DFT results

FeNb3V2 [P2/m, no. 10]; PET-OMat-S (machine-learned potential); volume: 15.3 Å³ per atom
PdTe2 [P-3m1]; TM; volume: 24.0 Å³ per atom; vs observed: volume 23.90 Å³/atom (113 K, diffraction)
Cu2IrPt [P4mm, no. 99]; r²SCAN; volume: 13.2 Å³ per atom
LaSr [P-6m2, no. 187]; r²SCAN; volume: 45.1 Å³ per atom